DFT results

* PtCo3SiS2 (space group R-3m): GGA-PBEsol lattice constant a 4.866 Å, lattice constant c 13.45 Å, density 8.380 g/cm³, mean distance to the nearest neighbour 2.263 Å, shortest distance from Co to its first shell of neighbours 2.153 Å, longest distance from Co to its first shell of neighbours 2.153 Å
* Ti2WNiSi4 (space group Pm, no. 6), ε_biax = +1.2% in the (001) plane: GGA-PBEsol lattice constant a 4.899 Å, lattice constant b 3.742 Å, lattice constant c 6.097 Å, density 6.786 g/cm³, mean distance to the nearest neighbour 2.394 Å, shortest distance from W to its first shell of neighbours 2.580 Å
* VSnS3Se (space group P2_1/m, no. 11), +1.5% uniaxial deformation along [001]: PBE+D3(BJ) lattice constant a 6.362 Å, lattice constant b 3.462 Å, lattice constant c 11.23 Å, density 4.632 g/cm³, mean distance to the nearest neighbour 2.436 Å, shortest distance from Sn to its first shell of neighbours 2.541 Å
* Ag (space group C2/m): GGA-PBE lattice constant a 4.113 Å, lattice constant b 4.169 Å, lattice constant c 2.907 Å, density 10.08 g/cm³, mean distance to the nearest neighbour 2.907 Å, β of the conventional cell 134.5 ° [experimental value: Ag (Fm-3m): density = 10.5 g/cm³ (pure)]
* W3MoS4Se4 (space group Pmm2), -2% biaxial strain in the (010) plane: PBE+D3(BJ) lattice constant a 3.149 Å, lattice constant b 12.55 Å, lattice constant c 5.454 Å, density 8.412 g/cm³, mean distance to the nearest neighbour 2.458 Å, shortest distance from W to its first shell of neighbours 2.407 Å
* ordered ZrGa1.5Al1.5 (space group I-4m2, no. 119), ε_biax = +1.6% in the (001) plane: GGA-PBEsol lattice constant a 4.033 Å, lattice constant c 16.94 Å, density 5.697 g/cm³, mean distance to the nearest neighbour 2.838 Å, shortest distance from Al to its first shell of neighbours 2.852 Å, longest distance from Al to its first shell of neighbours 3.027 Å
* TaMoP2Cl2 (space group P-6m2, no. 187), P = 2 GPa: PBE+D3(BJ) lattice constant a 3.068 Å, lattice constant c 12.36 Å, density 6.751 g/cm³, mean distance to the nearest neighbour 2.480 Å, shortest distance from P to its first shell of neighbours 2.449 Å, longest distance from P to its first shell of neighbours 2.449 Å
* Mg2PdZn (space group P4/mmm, no. 123), +0.5% uniaxial deformation along [001]: GGA-PBEsol lattice constant a 3.204 Å, lattice constant c 6.366 Å, density 5.601 g/cm³, mean distance to the nearest neighbour 2.745 Å, shortest distance from Pd to its first shell of neighbours 2.720 Å, longest distance from Pd to its first shell of neighbours 2.720 Å
* Cd5SSe2Te2 (space group R3m, no. 160), ε_biax = -3% in the (0001) plane: GGA-PBE lattice constant a 4.332 Å, lattice constant c 56.10 Å, density 5.504 g/cm³, mean distance to the nearest neighbour 2.664 Å, shortest distance from Se to its first shell of neighbours 2.660 Å, longest distance from Se to its first shell of neighbours 2.677 Å
* PdAuSn4Sb4 (space group C222, no. 21): GGA-PBEsol lattice constant a 6.433 Å, lattice constant b 11.79 Å, lattice constant c 6.518 Å, density 8.502 g/cm³, mean distance to the nearest neighbour 2.819 Å
* AlBiFe2O6 (space group R3, no. 146), -3% uniaxial deformation along [0001]: GGA-PBEsol lattice constant a 5.240 Å, lattice constant c 13.44 Å, density 6.916 g/cm³, mean distance to the nearest neighbour 1.964 Å, shortest distance from O to its first shell of neighbours 1.909 Å, longest distance from O to its first shell of neighbours 2.126 Å
* disilicon dinitride oxide (space group Cmc2_1, no. 36), P = 20 GPa: GGA-PBEsol lattice constant a 8.480 Å, lattice constant b 5.056 Å, lattice constant c 4.633 Å, density 3.350 g/cm³, mean distance to the nearest neighbour 1.650 Å, shortest distance from O to its first shell of neighbours 1.619 Å [experimental value: Si2N2O (Cmc21): a = 8.872, b = 5.492, c = 4.849 Å (diffraction, on the paper's own axes); Si2N2O (sinoite, Cmc21) at ambient pressure: density = 2.84 g/cm³ (calculated from X-ray cell)]
* ordered Hf0.5Ti0.5O2 (space group I-4m2, no. 119), ε_biax = +2.4% in the (001) plane: GGA-PBEsol lattice constant a 3.971 Å, lattice constant c 9.730 Å, density 6.285 g/cm³, mean distance to the nearest neighbour 1.987 Å, shortest distance from Hf to its first shell of neighbours 2.043 Å, longest distance from Hf to its first shell of neighbours 2.106 Å [experimental value: unstrained Hf0.5Ti0.5O2 (Pbcn): density = 7.21 g/cm³]
* luzonite-type In0.75Ga0.25As (space group P-43m, no. 215): GGA-PBEsol lattice constant a 5.985 Å, density 5.530 g/cm³, mean distance to the nearest neighbour 2.539 Å
* W2MoO9 (space group Cmmm, no. 65), ε_biax = +0.5% in the (001) plane: GGA-PBE lattice constant a 7.497 Å, lattice constant b 12.96 Å, lattice constant c 3.827 Å, density 5.429 g/cm³, mean distance to the nearest neighbour 1.918 Å, shortest distance from Mo to its first shell of neighbours 1.914 Å
* TiTa2NbCo8 (space group R3m), +1.6% uniaxial strain along [0001]: GGA-PBEsol lattice constant a 4.664 Å, lattice constant c 23.31 Å, density 11.05 g/cm³, mean distance to the nearest neighbour 2.452 Å, shortest distance from Co to its first shell of neighbours 2.307 Å, longest distance from Co to its first shell of neighbours 2.375 Å
* γ-germanium nitride: GGA-PBE lattice constant a 8.314 Å, density 6.332 g/cm³, mean distance to the nearest neighbour 1.945 Å [experimental value: a = 8.213 Å (γ, spinel), density = 6.57 g/cm³ (γ, spinel)]
* LaMnFeGe2 (space group I-4m2): GGA-PBE lattice constant a 4.106 Å, lattice constant c 10.69 Å, density 7.278 g/cm³, mean distance to the nearest neighbour 2.582 Å
* ordered PtS0.75Se1.25 (space group P3m1, no. 156), ε_biax = -2.4% in the (0001) plane: PBE+D3(BJ) lattice constant a 3.611 Å, lattice constant c 19.72 Å, density 9.478 g/cm³, mean distance to the nearest neighbour 2.451 Å, shortest distance from S to its first shell of neighbours 2.412 Å, longest distance from S to its first shell of neighbours 2.413 Å
* thortveitite-type magnesium pyroarsenate, +0.8% uniaxial deformation along [100]: GGA-PBEsol lattice constant a 6.526 Å, lattice constant b 8.591 Å, lattice constant c 4.794 Å, density 3.932 g/cm³, mean distance to the nearest neighbour 1.766 Å, shortest distance from Mg to its first shell of neighbours 2.050 Å [experimental value: Mg2As2O7 (C2/m): a = 6.567, b = 8.524, c = 4.739 Å (X-ray diffraction, on the paper's own axes); unstrained Mg2As2O7 (thortveitite type, C2/m): density = 3.982 g/cm³ (directly measured density)]
* TiPdSi2 (space group Pmn21), -3% biaxial strain in the (001) plane: GGA-PBE lattice constant a 3.798 Å, lattice constant b 5.697 Å, lattice constant c 5.230 Å, density 6.176 g/cm³, mean distance to the nearest neighbour 2.497 Å, shortest distance from Ti to its first shell of neighbours 2.547 Å
* MoCoZn2 (space group P4/mmm, no. 123): GGA-PBE lattice constant a 2.615 Å, lattice constant c 7.961 Å, density 8.715 g/cm³, mean distance to the nearest neighbour 2.608 Å, shortest distance from Mo to its first shell of neighbours 2.615 Å, longest distance from Mo to its first shell of neighbours 2.831 Å
* Y2Sc2AlIn3N8 (space group P2, no. 3): GGA-PBE lattice constant a 5.662 Å, lattice constant b 6.639 Å, lattice constant c 5.682 Å, density 6.166 g/cm³, mean distance to the nearest neighbour 2.231 Å, β of the conventional cell 108.7 °
* CoZnVO4 (space group P4_122, no. 91): PBE+U lattice constant a 6.003 Å, lattice constant c 8.501 Å
* Li2AsPS6 (space group Cm, no. 8): r2SCAN meta-GGA lattice constant a 11.33 Å, lattice constant b 7.039 Å, lattice constant c 6.620 Å, density 2.408 g/cm³, mean distance to the nearest neighbour 2.162 Å, β of the conventional cell 125.3 °
* Pt3Fe (space group Cmmm, no. 65), ε_biax = +1.5% in the (001) plane: GGA-PBEsol lattice constant a 5.514 Å, lattice constant b 7.822 Å, lattice constant c 2.711 Å, density 18.21 g/cm³, mean distance to the nearest neighbour 2.711 Å, shortest distance from Fe to its first shell of neighbours 2.711 Å [experimental value: unstrained Pt3Fe (isoferroplatinum, Pm-3m): density = 18.41 g/cm³ (calculated from X-ray cell)]
* GaBP2 (space group P3m1, no. 156), ε_biax = +0.5% in the (0001) plane: GGA-PBEsol lattice constant a 3.509 Å, lattice constant c 5.907 Å, density 3.756 g/cm³, mean distance to the nearest neighbour 2.081 Å, shortest distance from B to its first shell of neighbours 1.977 Å, longest distance from B to its first shell of neighbours 2.114 Å
* Sb2SeTe2, sheet: r2SCAN meta-GGA lattice constant a 4.205 Å, mean distance to the nearest neighbour 2.958 Å, height between the outermost atoms 7.247 Å, shortest distance from Sb to its first shell of neighbours 2.823 Å, longest distance from Sb to its first shell of neighbours 3.166 Å
* zinc-blende indium phosphide (space group F-43m, no. 216), -1% uniaxial deformation along [111]: GGA-PBEsol lattice constant a 5.869 Å, density 4.791 g/cm³, mean distance to the nearest neighbour 2.535 Å, shortest distance from P to its first shell of neighbours 2.535 Å, longest distance from P to its first shell of neighbours 2.543 Å, mean transverse strain 0.238 % [experimental value: unstrained InP (F-43m): a = 5.87 Å (300 K), density = 4.787 g/cm³ (300 K)]
* Co2NF (space group P-4m2, no. 115), P = 5 GPa: GGA-PBEsol lattice constant a 2.691 Å, lattice constant c 5.372 Å, density 6.438 g/cm³, mean distance to the nearest neighbour 1.829 Å, mean distance from the Co site to its 2 nearest neighbours 1.750 Å
* RuFeTe4 (space group P2/m, no. 10), +1% uniaxial deformation along [010]: DFT-LDA lattice constant a 5.177 Å, lattice constant b 3.934 Å, lattice constant c 6.230 Å, density 8.735 g/cm³, mean distance to the nearest neighbour 2.527 Å, shortest distance from Fe to its first shell of neighbours 2.495 Å
* δ′-niobium nitride (space group P6_3/mmc, no. 194), ε_biax = +3% in the (0001) plane: r2SCAN meta-GGA lattice constant a 3.058 Å, lattice constant c 5.501 Å, density 7.969 g/cm³, mean distance to the nearest neighbour 2.238 Å, shortest distance from N to its first shell of neighbours 2.238 Å, longest distance from N to its first shell of neighbours 2.238 Å [experimental value: unstrained NbN (phase not stated): density = 8470 kg/m³; unstrained NbN (δ (NbN II), hexagonal, P63/mmc): a = 2.968, c = 5.535 Å (X-ray powder diffraction)]